Computed values

crystal	space group	method	lattice parameter a [Å]	unit-cell edge length c [Å]	measured
chalcopyrite zinc germanium diphosphide	-	r²SCAN	5.449	10.731	a = 5.465, c = 10.708 Å (chalcopyrite, single crystal)
copper aluminium ditelluride	I-42d, tetragonal	rVV10	6.126	12.185	a = 5.96, c = 11.78 Å (experimental value quoted from Hahn et al.)